Calculations on the point defect Sn<sub>Mg</sub><sup>0</sup> in Mg<sub>4</sub>SnSiO<sub>8</sub> (space group #216) (relative to the pure elements, supercell of 28 atoms) with r²SCAN (remark: doubtful: it includes the strain energy of another functional's geometry) yield a formation energy of 5.32 eV. Calculations on Ni substituting for Zn (site 1 of 2) in MgZnO2 (space group R3m) (1 in 8) with GGA-PBEsol yield a cell parameter a of 3.232 Å, a unit-cell edge length c of 31.41 Å, an average distance from the dopant site to its 4 nearest neighbors of 1.953 Å and a relative change in mean atomic volume of -0.256 %. Calculations on the (11-20) Cd<sub>2</sub>SeTe surface (space group #156) (6.8 Å slab) with r²SCAN (remark: doubtful: it includes the strain energy of another functional's geometry) yield a surface energy σ of 0.27 J/m^2. With DFT-LDA, we obtain for the (100) RuCoGeSi surface (space group #4) (4.6 Å slab) a net magnetization of 0.00 μB per atom. Calculations on the (100) Sc<sub>2</sub>Ni<sub>2</sub>In surface (space group #127) (3.5 Å slab) with GGA-PBE yield a workfunction of 3.16 eV. With HSEsol, we obtain for a sheet of As2Se3 (space group P21/c) (1 layer) a computed E<sub>gap</sub> of 2.21 eV. In the lab, bulk As2Se3 (P21/c) shows a band gap of 1.8 eV. Calculations on In substituting for Pb in CaPbTi2O6 (space group P4mm) (1 in 4) with GGA-PBE yield a substitution energy of 1.06 eV. Calculations on the (101) BaCo<sub>2</sub>As<sub>2</sub> surface (space group #139) (11.0 Å slab) with GGA-PBE yield a computed E<sub>gap</sub> of 0.00 eV. Experimentally, bulk BaCo2As2 (I4/mmm) has a band gap of 0 eV (metallic, no gap). With SCAN, we obtain for Sb<sub>2</sub>S<sub>3</sub> (space group #166) a computed E<sub>gap</sub> of 0.33 eV. Measurements on Sb2S3 (orthorhombic, Pnma) find a band gap of 1.7 eV (300 K). Calculations on a sheet of MgCd2Cl6 (space group P-31m) (3 layers) with HSE06@PBE yield a computed E<sub>gap</sub> of 5.25 eV. With GGA-PBEsol, we obtain for Na2CO3 (space group C2/m) a cell volume per atom of 11.4 Å3/atom. When Na2CO3 (C2/m) is measured, the volume is 11.39 Å³/atom (110 K, diffraction). Calculations on a two-dimensional (2D) nanosheet of Fe<sub>2</sub>AsI with HSE03 yield a largest local magnetic moment (spin contribution) of 3.195 Bohr magnetons. Calculations on a two-dimensional (2D) nanosheet of GeSb<sub>2</sub>Se<sub>2</sub>Te<sub>2</sub> (space group #160) (1-layer) with HSEsol (remark: doubtful) yield a conduction band minimum below the vacuum level of 5.17 eV. Calculations on the point defect Al<sub>Si</sub> (next to 2 Ge, 3 Mo, 3 Si and 2 W) in W<sub>2</sub>MoSi<sub>4</sub>Ge<sub>2</sub> (space group #5) (1 in every 12 substituted) with GGA-PBE yield a cell parameter a of 4.703 Å, a b of 8.180 Å, a unit-cell edge length c of 6.683 Å, an average distance from the dopant site to its 10 nearest neighbors of 2.691 Å and a relative change in mean atomic volume of 0.503 %. Calculations on the (010) CoNiSi<sub>2</sub> surface (space group #31) (15.5 Å slab) with r²SCAN yield a workfunction of 5.00 eV. With PET-OMat-S (machine-learned potential), we obtain for RbTiPBr<sub>2</sub> (space group #187) a ΔH<sub>f</sub> of -1.08 eV/atom.